## VMn (space group Pm-3m)
DFT (r2SCAN) results
V/N: 13.2 Å^3/atom
observed: volume 12.19 Å³/atom (diffraction)

## ReBr2Cl3 (space group P-1)
r2SCAN+rVV10 results
V/N: 25.9 Å^3/atom

## CaSnSeS (space group Pmm2)
r2SCAN+rVV10 results
V/N: 25.3 Å^3/atom

## Mo<sub>4</sub>Rh<sub>3</sub>Ir<sub>2</sub> (space group C2/m)
DFT (r2SCAN) results
V/N: 14.6 Å^3/atom

## LiYbAlCl<sub>6</sub> (space group P-31c)
DFT (r2SCAN) results
V/N: 22.4 Å^3/atom

## La3Ni2Ga4 (space group C2/m)
DFT (r2SCAN) results
V/N: 21.8 Å^3/atom

## Sr<sub>2</sub>FeTiO<sub>6</sub> (space group Fm-3m)
r2SCAN+U results
V/N: 11.7 Å^3/atom

## CrP<sub>4</sub> (space group C2/m)
DFT (r2SCAN) results
V/N: 16.2 Å^3/atom

## Fr<sub>3</sub>NaBr<sub>4</sub> (space group Cmmm)
r2SCAN+rVV10 results
V/N: 44.0 Å^3/atom

## Ca3Dy2UN6 (space group C2/m)
DFT (r2SCAN) results
V/N: 14.7 Å^3/atom

## Tl<sub>2</sub>CaF<sub>4</sub> (space group I4/mmm)
DFT (r2SCAN) results
V/N: 19.2 Å^3/atom

## VMn<sub>2</sub>As<sub>4</sub> (space group C2/m)
DFT (r2SCAN) results
V/N: 17.8 Å^3/atom

## HfZr<sub>2</sub>Rh<sub>4</sub>As<sub>4</sub> (space group Pm)
DFT (r2SCAN) results
V/N: 17.4 Å^3/atom

## Au<sub>5</sub>ZnSb (space group P4/mmm)
DFT (r2SCAN) results
V/N: 19.3 Å^3/atom

## Ca2AgAu4Sn3 (space group P-4m2)
DFT (r2SCAN) results
V/N: 23.6 Å^3/atom

## C<sub>8</sub>H<sub>10</sub>N<sub>6</sub>O<sub>5</sub> (space group P2<sub>1</sub>)
r2SCAN+rVV10 results
V/N: 9.5 Å^3/atom